Calculated properties

crystal	symmetry	case	method	remark	volume [Å³ per atom]	experiment
Mg3Zn2STe4	R3m, #160	-	HISS	-	29.4	-
C5H13O3P	P21/c, #14	at 1 GPa	rVV10	doubtful: the cell isn't fully relaxed	8.3	C5H13O3P (P21/c) at ambient pressure: volume = 8.98 Å³/atom (100 K, diffraction)